Computed values

## In3 Sc1 Zr2 (Cmmm, No. 65), (010) biaxial strain, ε = -3.6%
MACE-MPA-0 (machine-learned potential) results
volume: 21.5 Å^3/atom

## Cu2AgSb (P4/mmm)
MS0 results
volume: 15.5 Å^3/atom

## Ge1 Pd1 Se4 (P2/m, No. 10)
rev-vdW-DF2 results
volume: 22.1 Å^3/atom

## Au2CuZrTe4 (I-42m)
DFT (PBEsol) results
volume: 29.5 Å^3/atom

## Br3 Ni1 (R-3c, No. 167)
vdW-DF2 results
volume: 26.0 Å^3/atom

## Nb1 Sn1 Ta1 Te6 (Cm, No. 8)
rVV10 results
volume: 30.2 Å^3/atom

## Au3 Cu2 Sb1 (Cmmm, No. 65)
BEEF-vdW results
volume: 17.9 Å^3/atom

## Rb2Sb2TeSe3 (P1)
DFT (r2SCAN) results
volume: 39.0 Å^3/atom

## Zn3Se2S (Pm)
DFT (PBEsol) results
volume: 21.3 Å^3/atom

## Mn2 Ni2 Pd1 Pt1 (P4/mmm, No. 123), under 6 GPa pressure
DFT (LDA) results
volume: 12.0 Å^3/atom

## Cd2Hg3Te5 (I-4m2)
Stillinger-Weber (force field) results
volume: 33.8 Å^3/atom

## C6 Mo1 Si2 Ta2 W1 (Cm, No. 8), (001) biaxial strain, ε = +2.4%
hybrid DFT (HSE06) results
volume: 12.6 Å^3/atom

## Al4 As6 Bi1 Ga4 Sb1 (Pm, No. 6)
GFN1-xTB (tight binding) results
volume: 25.0 Å^3/atom

## In1 Y2 Zn1 (Amm2, No. 38)
DFT (r2SCAN) results
volume: 25.7 Å^3/atom

## Al1 Cu1 S1 Se1 (P1, No. 1), P1-type order, 58% pairs of dissimilar atoms
SevenNet-l3i5+D3(BJ) (machine-learned potential) results
volume: 19.6 Å^3/atom

## FeSn4 (P4/mcc)
PET-OMat-S (machine-learned potential) results
remark: doubtful: it relaxed to a cell whose proportions differ from the given one's by over 8%
volume: 23.7 Å^3/atom

## ordered Ta0.5Nb0.5Mo4 (P4/m, No. 83), (100) biaxial strain, ε = -0.5%
DFT (PBEsol) results
volume: 15.6 Å^3/atom

## Ti4CoCu8Al3 (P4/mmm), at 16 GPa
EAM (force field) results
remark: doubtful: it relaxed to a cell whose proportions differ from the given one's by over 8%
volume: 12.4 Å^3/atom

## Ge2 Mg1 Rh2 Y1 (P-3m1, No. 164)
DFT (r2SCAN) results
volume: 17.4 Å^3/atom

## Ca4 S1 Sb2 (I4/mmm, No. 139)
DFT (r2SCAN) results
volume: 30.9 Å^3/atom

## C1 Ga2 V6 (I4/mmm, No. 139), (100) biaxial strain, ε = +1.5%
DFT (PBEsol) results
volume: 12.7 Å^3/atom

## Rh5 Sb1 Sc1 (P4/mmm, No. 123)
hybrid DFT (HSE06) results
volume: 16.1 Å^3/atom

## Gd2S3-type Y2O3 (Pnma), at 5 GPa
CHGNet 0.3.0 (machine-learned potential) results
volume: 12.7 Å^3/atom
measured: Y2O3 (Ia-3) at ambient pressure: volume = 14.89 Å³/atom (diffraction)

## Ca1 Ge2 Rh3 (P6/mmm, No. 191)
r2SCAN+SOC results
volume: 17.0 Å^3/atom